First-principles data

HISS run on orthorhombic MgLi5Mn3Ni3 [#44] finished: theoretical band gap = 0.00 eV
DD-r²SCANH run on C29H23OP [Cc], at 0.5 GPa finished: theoretical band gap = 5.87 eV
DFT-HSE06 run on tetragonal Fe7Pt [#139] finished: theoretical band gap = 0.00 eV
rVV10 run on trigonal Hf2WV2Se10 [#164] finished: theoretical band gap = 0.00 eV
HSEsol run on trigonal HfZrGeO6 [#156] finished: theoretical band gap = 3.64 eV
DD-r²SCANH run on monoclinic ethanenitrile [#14], at a pressure of 3 GPa finished: theoretical band gap = 9.87 eV
HSE06+D3 run on BClBrI [P21/m], +1% biaxial strain in the (010) plane finished: theoretical band gap = 4.57 eV
HSE06+D3 run on epsilon-indium(II) selenide [#187] finished: theoretical band gap = 1.22 eV [experiment: band gap = 1.31 eV (4 K, near-band-edge photoluminescence peak)]
HSE06+D3(BJ) run on rhombohedral C4Cl3CoO4Ge [#146] finished: theoretical band gap = 4.63 eV
DFT-HSE06 run on orthorhombic La2NiSb [#62], [001] axis strained by +2%, remaining dimensions unchanged finished: theoretical band gap = 0.00 eV
DFT-PBEsol run on rhombohedral BaGdS2 [#166], -2.4% (0001) biaxial strain finished: theoretical band gap = 0.00 eV
PBE0 run on orthorhombic B3N2P [#42] finished: theoretical band gap = 1.97 eV
DFT-HSE06 run on hexagonal Ba3As2Sb [#189], -3.6% (10-10) biaxial strain finished: theoretical band gap = 0.80 eV
AK13 run on beta-tellurium(IV) oxide, -3% (001) biaxial strain finished: theoretical band gap = 3.01 eV [experiment: unstrained TeO2 (Pbca): optical gap = 3.7 eV (optical absorption)]
MGGAC run on trigonal Rh2Au [#164] finished: theoretical band gap = 0.00 eV
B3PW91 run on trigonal NiPt3O8 [#164] finished: theoretical band gap = 2.29 eV
DFT-PBEsol run on FePd3Ni4 [I4/mmm] finished: theoretical band gap = 0.00 eV
DFT-HSE06 run on orthorhombic magnesium indium telluride [#40] finished: theoretical band gap = 1.29 eV
DFT-PBEsol run on monoclinic Ni4Co2AuIn3 [#6], +1.5% (001) biaxial strain finished: theoretical band gap = 0.00 eV
HSE12+SOC run on trigonal Sn3Ge2Si7 [#156] finished: theoretical band gap = 0.83 eV
DFT-HSE06 run on orthorhombic TbPtC2 [#38], +2% [100] uniaxial strain finished: theoretical band gap = 0.00 eV
TASK run on triclinic Ba4SnGe3O12 [#1], -1% (001) biaxial strain finished: theoretical band gap = 4.60 eV
DFT-HSE06 run on rock-salt aluminium nitride, -1% [110] uniaxial strain finished: theoretical band gap = 6.08 eV [experiment: unstrained AlN (phase not stated): band gap = 6.2 eV (extrapolated to 0 K, Varshni fit)]
HISS run on tetragonal Dy2CuGa [#123] (remark: not the ground state) finished: theoretical band gap = 0.00 eV